{"compound": "Ba₁₄Rb₆P₆SI₁₄", "space_group": "P3̄, no. 147", "method": "hybrid DFT (HSE06)", "calculated E_gap [eV]": 2.22}
{"compound": "InPd₃As₃", "space_group": "Pmn2₁, no. 31", "method": "r2SCAN+rVV10", "calculated E_gap [eV]": 0.00}
{"compound": "Mn7Al19", "space_group": "P-3m1", "method": "DFT (r2SCAN)", "calculated E_gap [eV]": 0.00}
{"compound": "beryllium molybdate", "space_group": "P1̄, no. 2", "method": "hybrid DFT (HSE06)", "calculated E_gap [eV]": 4.96}
{"compound": "GeRu2O7", "space_group": "Pnna", "method": "r2SCAN+rVV10", "calculated E_gap [eV]": 0.24}
{"compound": "FeWSi₂", "space_group": "P2₁, no. 4", "method": "DFT (r2SCAN)", "calculated E_gap [eV]": 0.00}
{"compound": "ZnSnP2", "space_group": "P-42c", "method": "DFT (r2SCAN)", "calculated E_gap [eV]": 0.87, "experiment": "ZnSnP2 (I-42d): band gap 1.45 eV (298 K)"}
{"compound": "Au2RuO5", "space_group": "Imma", "method": "DFT (r2SCAN)", "remark": "without spin-orbit coupling", "calculated E_gap [eV]": 0.00}
{"compound": "Ni2Sc2O5", "space_group": "Cmcm", "method": "r2SCAN+U", "calculated E_gap [eV]": 3.49}
{"compound": "Ti₂Zn₂O₅", "space_group": "Cmc2₁, no. 36", "method": "r2SCAN+U", "calculated E_gap [eV]": 0.00}
{"compound": "HgMn₄", "space_group": "I4/m, no. 87", "method": "DFT (r2SCAN)", "calculated E_gap [eV]": 0.00}
{"compound": "Pd₃HgTe₄", "space_group": "P3̄m1, no. 164", "method": "r2SCAN+rVV10", "calculated E_gap [eV]": 0.00}
{"compound": "perovskite lanthanum titanium trioxide", "space_group": "Pnma, no. 62", "method": "r2SCANh", "calculated E_gap [eV]": 1.25, "experiment": "band gap 0.2 eV (300 K, optical conductivity)"}
{"compound": "Ba2RuO6", "space_group": "P-3m1", "method": "DFT (r2SCAN)", "calculated E_gap [eV]": 0.63}
{"compound": "AuCu₂V", "space_group": "P6₃/mmc, no. 194", "method": "DFT (r2SCAN)", "calculated E_gap [eV]": 0.00}
{"compound": "Mn₃Te₄", "space_group": "Fd3̄m, no. 227", "method": "DFT (r2SCAN)", "calculated E_gap [eV]": 0.00}
{"compound": "K₈SrCaW₄ReO₂₄As", "space_group": "P1, no. 1", "system": "no spin", "method": "hybrid DFT (HSE06)", "calculated E_gap [eV]": 4.01}
{"compound": "MnBaSbSe₄", "space_group": "Pnnm, no. 58", "method": "DFT (r2SCAN)", "calculated E_gap [eV]": 1.19}
{"compound": "RhSr₂O₅", "space_group": "Pna2₁, no. 33", "method": "hybrid DFT (HSE06)", "calculated E_gap [eV]": 1.58}
{"compound": "LuBaRbSeO₆", "space_group": "F4̄3m, no. 216", "method": "DFT (r2SCAN)", "calculated E_gap [eV]": 2.26}
{"compound": "stannite CCdTS", "method": "r2SCANh", "calculated E_gap [eV]": 0.98, "experiment": "band gap 1.29 eV (stannite, direct)"}
{"compound": "aluminium phosphate", "space_group": "P2₁/c, no. 14", "method": "hybrid DFT (HSE06)", "calculated E_gap [eV]": 7.48, "experiment": "AlPO4 (phase not stated): optical gap 8.1 eV"}
{"compound": "LiSi₂N₃", "space_group": "Cmc2₁, no. 36", "method": "hybrid DFT (HSE06)", "calculated E_gap [eV]": 6.51, "experiment": "optical gap 6.4 eV (the energy of exciton creation, at an unstated temperature, by diffuse reflectance)"}
{"compound": "Bi2ZnTiO6", "space_group": "P1", "method": "r2SCAN+D4", "calculated E_gap [eV]": 3.11}